When a (001)-oriented surface of rock-salt CdSe (8.5 Å film) is calculated with AM05 (remark: doubtful: it includes the strain energy of another functional's geometry), the surface energy is 0.34 J/m². When a (010)-oriented surface of NbMo<sub>2</sub> [Fmmm] (6.8 Å film) is calculated with DFT (PBE), the density of states within about 0.2 eV of the Fermi level is 1.053 states/eV per atom. We ran DFT-LDA on the (010) surface of AlGaAs2 [Cm] (11.9 Å film) and found that its ionization potential is 5.41 eV. We ran DFT (PBEsol) on a (11-20)-oriented surface of VMoN<sub>2</sub> [P-6m2] (7.1 Å film) and found that its surface energy is 2.43 J/m². We ran LDA+U on the (010) surface of HfTiO4 [P21/m] (3.6 Å film) and found that its ionization potential is 8.07 eV. Measurements on NbAs2 (C2/m) find a volume of 18.01 Å³/atom (295 K, diffraction). When NbAs2 [C2/m] is calculated with DFT (PBEsol), the volume is 17.7 Å³ per atom. We ran DFT (PBEsol) on the (100) surface of NbAsP [C2/m] (16.1 Å film) and found that its work function is 4.89 eV. We ran DFT (PBEsol) on IrCoNiSi6 [Imm2] and found that its volume is 13.5 Å³ per atom. We ran r2SCAN+SOC on a Bi dopant on a Sn site (BiSn) in Au<sub>2</sub>In<sub>3</sub>Sn [R3m] (1 in 4) (remark: doubtful: it includes the strain energy of another functional's geometry) and found that its substitution energy is 0.45 eV. We ran DFT-LDA on a Hf dopant on a Bi site (HfBi) in LiBiF<sub>6</sub> [R-3] (1 in 4) (remark: doubtful: it includes the strain energy of another functional's geometry) and found that its substitution energy is -6.12 eV. We ran DFT (PBEsol) on Cu<sub>2</sub>ZnTiSe<sub>4</sub> [C2] and found that its volume is 21.5 Å³ per atom. When a neutral S-on-Se antisite in Pb3S2Se [P-3m1] (36-atom cell, from the pure elements) is calculated with WC (remark: doubtful: it includes the strain energy of another functional's geometry), the formation energy is -0.12 eV. When a (11-20)-oriented surface of GaInSb<sub>2</sub> [P3m1] (4.5 Å film) is calculated with LAK (remark: doubtful: it includes the strain energy of another functional's geometry), the surface energy is 0.34 J/m². We ran PET-OMAD-S (machine-learned potential) on Rh<sub>2</sub>SbSe<sub>8</sub> [P-1] and found that its bulk modulus is 57 GPa. When the neutral Sb self-interstitial (Sb<sub>i</sub>) in BiSbTe<sub>2</sub> [P3m1] (36-atom cell) is calculated with PBE+D3(BJ), the largest shift of a host atom is 2.459 Å. We ran DFT (PBE) on a (110)-oriented surface of AuInSn<sub>2</sub> [P4/mmm] (7.3 Å film) and found that its calculated band gap is 0.00 eV. When a two-dimensional crystal of PbCdTe<sub>2</sub> [R3m] (2 layers) is calculated with r2SCAN meta-GGA (remark: doubtful), the ionization potential is 5.25 eV. When Sn<sub>2</sub>PbO<sub>4</sub> [P4<sub>2</sub>/mbc] is calculated with DFT (PBEsol), the formation energy is -1.13 eV per atom. When the (010) surface of TiNbO4 [Cmmm] (13.5 Å film) is calculated with DFT (PBE) (remark: doubtful: it includes the strain energy of another functional's geometry), the surface energy is 0.48 J/m². When MoVS<sub>4</sub> [P-6m2] is calculated with PBE+D3(BJ), the density of states within about 0.4 eV of the Fermi level is 0.297 states/eV per atom, the spin polarisation near the Fermi level is -18.55 % and the largest spin moment on one atom is 0.677 μB. Experimentally, Mg (P63/mmc) has a mean surface energy of 0.79 J/m². We ran PBE+D3(BJ) on a (0001)-oriented surface of hcp Mg [P6<sub>3</sub>/mmc] (20.6 Å film) (remark: doubtful: it includes the strain energy of another functional's geometry) and found that its surface energy is 0.79 J/m². We ran PBE0@PBE on a (010)-oriented surface of GeSiO<sub>4</sub> [P2<sub>1</sub>/c] (8.7 Å film) and found that its ionization potential is 10.28 eV. In experiments on MnP (Pnma), the volume is 12.34 Å³/atom (diffraction). We ran DFT (PBE) on orthorhombic MnP and found that its volume is 11.9 Å³ per atom. We ran DFT (PBE) on orthorhombic SnGeSc2Sb2S8 [C222, No. 21] (remark: doubtful: it includes the strain energy of another functional's geometry) and found that its energy of mixing from SnScSbS4 and GeScSbS4 in the I-4m2 structure is -2.800 meV/atom.